When orthorhombic AlGaB2Sb4 (Pmm2, #25) is calculated with PET-OMat-S (machine-learned potential) (remark: without LO-TO splitting), the highest zone-center phonon is 499 cm⁻¹.
When B2 FeSi (at 6 GPa) is calculated with PET-OMAD-S (machine-learned potential) (remark: without LO-TO splitting), the highest zone-center phonon is 344 cm⁻¹. Experimentally, FeSi (cubic B20, P213) at ambient pressure has a highest zone-centre phonon of 436 cm⁻¹ (Raman scattering).
We ran PET-OMAD-S (machine-learned potential) on orthorhombic Pd2Hf (Immm, #71) (on the lattice of TaPd2) (remark: without LO-TO splitting) and found that its highest zone-center phonon is 202 cm⁻¹.
When tetragonal In3PTe2 (I4/mmm, #139) is calculated with MACE-MPA-0 (machine-learned potential) (remark: doubtful: it relaxed to a cell whose proportions differ from the given one's by over 8%; without LO-TO splitting), the highest zone-center phonon is 265 cm⁻¹.
When rhombohedral MnMgC2O6 (R-3, #148) is calculated with PBEsol (remark: without LO-TO splitting), the highest zone-center phonon is 1422 cm⁻¹.
We ran PBEsol on orthorhombic CrTi2 (Cmcm, #63) (-1% biaxial strain in the (001) plane) (remark: without LO-TO splitting) and found that its highest zone-center phonon is 278 cm⁻¹.
We ran PBEsol on Co2FeAl (Fm-3m) (-1.2% uniaxial strain along [001]) (remark: without LO-TO splitting) and found that its highest zone-center phonon is 365 cm⁻¹.
When monoclinic SnCu2MgSSe3 (Cm, #8) is calculated with PBEsol (remark: without LO-TO splitting), the highest zone-center phonon is 331 cm⁻¹.
When SnGeO4 (Cmmm) is calculated with SevenNet-0 (machine-learned potential) (remark: without LO-TO splitting), the highest zone-center phonon is 757 cm⁻¹.
When tetragonal Ag2CuCoPb4N2 (I4/mmm, #139) is calculated with PBEsol (remark: without LO-TO splitting), the highest zone-center phonon is 942 cm⁻¹.
We ran optB88-vdW on tetragonal W2V (I4/mmm, #139) (remark: without LO-TO splitting) and found that its highest zone-center phonon is 300 cm⁻¹.
We ran PBEsol on orthorhombic Ga5P3As2 (Imm2, #44) (remark: without LO-TO splitting) and found that its highest zone-center phonon is 376 cm⁻¹.
We ran r2SCAN on tetragonal Ga3AsSb2 (P-4m2, #115) (remark: without LO-TO splitting) and found that its highest zone-center phonon is 252 cm⁻¹.
We ran PBEsol on tetragonal Ga2IrRuY (I-4m2, #119) (remark: without LO-TO splitting) and found that its highest zone-center phonon is 277 cm⁻¹.
When Li4AuBr5 (R3m) is calculated with PBEsol (remark: without LO-TO splitting), the highest zone-center phonon is 356 cm⁻¹.
We ran r2SCAN on InGaTeS5 (P1) (remark: without LO-TO splitting) and found that its highest zone-center phonon is 387 cm⁻¹.